First-principles data

Crystal & Space group & Case & Theory & Remark & Result & measured \\
\hline
Ag₃AsO₃ & R3c, #161 & under biaxial strain of -2% in the (0001) plane & PBEsol & - & a 7.844 Å; unit-cell edge length c 10.65 Å; crystal density 7.839 g/cm^3; avg. NN distance rNN 1.977 Å; d_min(Ag–first shell) 2.238 Å; maximum first-shell bond length around silver 2.471 Å & - \\
Fe₂Co₃Ni₃ & Pmmm, #47 & under biaxial strain of +3% in the (001) plane & SevenNet-0 (machine-learned potential) & - & E_strained − E_unstrained 8.607 meV/atom; mean in-plane stress (negative in compression) 3.899 GPa & - \\
AgInCl₄ & C2/m, #12 & - & LDA & - & average volume per atom 23.0 A^3/atom & - \\
GaAlB₂N₄ & P3m1, #156 & - & PBE+D3(BJ) & - & average volume per atom 10.2 A^3/atom & - \\
InZnAlO₄ & R3m, #160 & - & PBEsol & doubtful & unit-cell edge length c 26.62 Å & - \\
MoWS₄ & C2/m, #12 & +1% equibiaxial strain in (100), other strain components zero & GFN1-xTB (tight binding) & - & directionally averaged hole effective mass (harmonic mean) 1.003 m₀ & - \\
NaHgCl₂ & P4/mmm, #123 & - & PBEsol & - & mean density of states in a window of roughly ±0.2 eV centred on EF 0.263 states/eV per atom; Fermi-surface average of vF 6.422 10⁵ m/s & - \\
Li₂Ag₃In₃ & Cm, #8 & +3% equibiaxial strain in (001), other strain components zero & PBEsol & doubtful: the k-mesh, or the interpolation on it, may be too coarse & mean density of states in a window of roughly ±0.2 eV centred on EF 0.325 states/eV per atom & - \\
B₆N₅Sb & P6̄m2, #187 & - & r²SCAN+D3(BJ) & - & average volume per atom 11.6 A^3/atom & - \\
pyrite-type ruthenium oxide & - & 6 GPa & r2SCAN & - & mean density of states in a window of roughly ±0.4 eV centred on EF 0.490 states/eV per atom & - \\
La3Sn & Pm-3m & - & r2SCAN & - & average volume per atom 32.1 A^3/atom & volume 33.65 Å³/atom (diffraction) \\
Mo5CrN6 & C2/m & -3% biaxial strain in the (001) plane, other dimensions held & PBEsol & - & mean density of states in a window of roughly ±0.4 eV centred on EF 0.521 states/eV per atom; E_strained − E_unstrained 49.56 meV/atom; mean in-plane stress (negative in compression) -29.51 GPa & - \\